Computed values

formula, symmetry, system, functional, remark, result, experiment
In1 S6 Ti3, P-3m1, "point defect V_Ti^0 (site 2 of 2), 30-atom supercell", vdW-DF-C09, -, density of states within about 0.4 eV of the Fermi energy 0.284 states/eV per atom, -
Hf2 S10 Sn3, P-3m1, "point defect V_S^0 (site 4 of 5), 45-atom supercell", DD-PBE0+SOC, -, calculated largest spacing between adjacent energy levels near the Fermi level 1.462 eV; calculated energy of the lowest unoccupied state relative to the highest occupied state 1.462 eV, -
Al2 As4 In5 Sb3, Cm, "point defect V_Sb^0 (next to 1 Al and 3 In), 28-atom simulation cell, with respect to the elemental phases", r²SCAN, -, formation energy 2.69 eV, -
Heusler TiFe2Ga, -, "point defect V_Ga^0, 32-atom simulation cell, with respect to the elemental phases", GGA-PBEsol, -, formation energy 4.41 eV, -
Ag1 Mn1 Sn1 Te3, P21/m, "(0 1 0) face, 8.1 Å thick film", HISS, -, total magnetic moment per atom 0.67 μ_B/atom, -
Ca1 La4 Zn5, P4/mmm, "(1 1 0) face, 5.2 Å thick film", GGA-PBEsol, -, density of states within about 0.2 eV of the Fermi energy 1.365 states/eV per atom, -
zinc metatitanate, Cmc21, "(1 1 0) face, 11.8 Å thick film", OFR2, -, electron affinity (EA) 4.00 eV, -
ScZrCoGe2, C2/m, "neutral Co-on-Sc antisite, 30-atom cell, from the pure elements", r2SCAN+rVV10, doubtful: it includes the strain energy of another functional's geometry, formation energy 3.06 eV, -
Ni1 O5 Ti2, Cmcm, "point defect P_O (next to 1 Ni and 3 Ti), substitution level 1/30", PBEsol+DMFT, -, largest long-lived d-shell local moment in the paramagnetic state 1.856 μB; largest unscreened (instantaneous) d-shell local moment 1.899 μB, -
yttrium niobate, P2/c, "(0 1 0) face, 5.4 Å thick film", HSE, -, calculated bandgap energy 5.52 eV, "bulk YNbO4 (monoclinic fergusonite, C2/c): band gap 4.56 eV (powder, 300 K, diffuse reflectance)"
B1 Co1 Mg1, P4/nmm, -, HSE, doubtful: it includes the strain energy of another functional's geometry, enthalpy of formation -0.03 eV atom⁻¹, -
Ge4 Se2 Sn3 Te5, Cm, -, r2SCAN+rVV10, -, enthalpy of formation -0.17 eV atom⁻¹, -
C1 Cr3 Ga1, Cmcm, "(1 1 0) face, 5.4 Å thick film", GGA-PBEsol, doubtful, E_vac − EF 4.07 eV, -
GdO2, C2/m, "(010) surface, 3.9 Å film", HSE, -, IP 5.64 eV, -
Mg2Cu, Fddd, "neutral Mg vacancy (site 1 of 2), 36-atom cell", BLYP, -, density of states within about 0.4 eV of the Fermi energy 0.327 states/eV per atom, -
Mn2CoIrNi5, Cm, -, GGA-PBEsol, -, enthalpy of formation -0.01 eV atom⁻¹, -
NbIrB3, Cmcm, "(001) surface, 7.9 Å film", r²SCAN, -, E_vac − EF 5.11 eV, -
Al4 Ga1 In1 S1 Se5, Cm, -, LDA, doubtful, me* 0.40 m_0, -
Cu1 Pt2 Y1, I4/mmm, "(1 0 0) face, 4.1 Å thick film", HSE03, -, density of states within about 0.2 eV of the Fermi energy 0.363 states/eV per atom, -
As2 Pd1 Y1, P4/nmm, -, GGA-PBEsol, -, density of states within about 0.2 eV of the Fermi energy 0.729 states/eV per atom; G_Hill 43.05 GPa; Hill Young's modulus EH 112.5 GPa; elastic modulus C11 151.1 GPa; elastic modulus C12 70.05 GPa; elastic modulus C13 71.53 GPa, -
Cr3 Mn4, I4/mmm, "(1 0 1) face, 8.2 Å thick film", HSE, -, E_vac − EF 3.94 eV, -
Al4 As5 In4 Sb3, Cm, "point defect P_As (site 3 of 5), substitution level 1/10", HSE, doubtful: it includes the strain energy of another functional's geometry, substitution energy E_sub 0.06 eV, -
Ir5 V1, Cmmm, "(1 0 0) face, 5.7 Å thick film", r²SCAN, -, surface energy σ 3.43 J m⁻², -
ZrTa2N, P4/nmm, -, OFR2, -, density of states within about 0.4 eV of the Fermi energy 0.650 states/eV per atom, -
PdF2-type cobalt(II) fluoride, -, "point defect V_Co^0, 24-atom supercell, F-rich conditions", BLYP, not the ground state; doubtful: it includes the strain energy of another functional's geometry, formation energy -4.68 eV, -
Hf2 S4 Se2 Ta1, P-1, -, r2SCAN+D3(BJ), -, density of states within about 0.4 eV of the Fermi energy 0.290 states/eV per atom, -
Cd1 Pb1 Se4 Zn2, I-4, "(1 0 0) face, 9.2 Å thick film", MACE-MPA-0+D3(BJ) (machine-learned potential), -, surface energy σ 0.40 J m⁻², -
Hf7C2N5, I4/mmm, "Ti substituting for Hf (site 3 of 4), 14.3% Ti", GGA-PBEsol, -, density of states within about 0.4 eV of the Fermi energy 0.269 states/eV per atom, -
nickel selenide, R-3m, -, r2SCAN+D3(BJ), -, mean atomic volume 17.6 Å3/atom, NiSe (P63/mmc): volume 15.51 Å³/atom (diffraction)
Pb2 Se1 Sn1 Te2, P1, "point defect Sn_Te^0 (site 1 of 4), 24-atom simulation cell, with respect to the elemental phases", GGA-PBEsol, -, formation energy 1.50 eV, -
Ag5 Sc1, F-43m, -, PET-MAD-S 1.6 (machine-learned potential), -, bulk modulus B 81 GPa, -
Co3 Fe2 Ge1, P-3m1, -, GGA-PBEsol, -, transverse acoustic velocity vT in polycrystalline form 3.144 km s⁻¹; Debye temperature (elastic) 468.7 K, -